Calculated properties

Formula  Symmetry  Case  Method  Result  experiment
Sb₂GaP₂As  P3m1  -  PBEsol  density 4.564 g cm⁻³; average nearest-neighbor distance 2.507 Å; lattice parameter a 3.827 Å; c-axis lattice parameter 12.91 Å; average distance from the Sb site to its 4 nearest neighbors 2.843 Å  -
YScIn₄As₅N  P3m1  -  PBEsol  density 5.123 g cm⁻³; average nearest-neighbor distance 2.521 Å; lattice parameter a 4.237 Å; c-axis lattice parameter 20.47 Å; mean distance between the Y site and its first-shell neighbors 2.161 Å  -
SrCd₂Sb₂ (strontium cadmium antimonide)  P-3m1  -  PBE  density 5.876 g cm⁻³; average nearest-neighbor distance 3.015 Å; lattice parameter a 4.794 Å; c-axis lattice parameter 7.893 Å; average distance from the Sr site to its 6 nearest neighbors 3.400 Å  a = 4.709, c = 7.822 Å (diffraction)
Cs₂Se₃ (cesium selenide)  Cmc2₁  -  PBEsol  density 4.639 g cm⁻³; average nearest-neighbor distance 2.851 Å; lattice parameter a 7.741 Å; unit-cell edge length b 11.57 Å; c-axis lattice parameter 8.039 Å; mean distance between the Cs site and its first-shell neighbors 3.709 Å  a = 8.015, b = 11.406, c = 8.282 Å (diffraction, on the paper's own axes)
LuAgAs4O12  P-1  -  PBEsol  density 5.090 g cm⁻³; average nearest-neighbor distance 1.747 Å; lattice parameter a 5.572 Å; unit-cell edge length b 6.561 Å; c-axis lattice parameter 7.555 Å; average distance from the As site to its 5 nearest neighbors 1.824 Å  -
GeSiO₄  F-43m  -  PBE  density 2.374 g cm⁻³; average nearest-neighbor distance 1.635 Å  -
rock-salt BaS  -  under uniaxial strain of +2% in the [001] direction  PBEsol  density 4.347 g cm⁻³; average nearest-neighbor distance 3.162 Å; shortest S nearest-neighbour distance 3.162 Å; longest S bond length in the first coordination shell 3.235 Å; mean ε_trans -0.279 %  unstrained BaS (Fm-3m): density = 4.25 g/cm³
SrAl2TiO6  P4/mmm  -  PBEsol  density 4.834 g cm⁻³; average nearest-neighbor distance 1.960 Å; lattice parameter a 3.662 Å; c-axis lattice parameter 7.311 Å; average distance from the Ti site to its 12 nearest neighbors 2.472 Å  -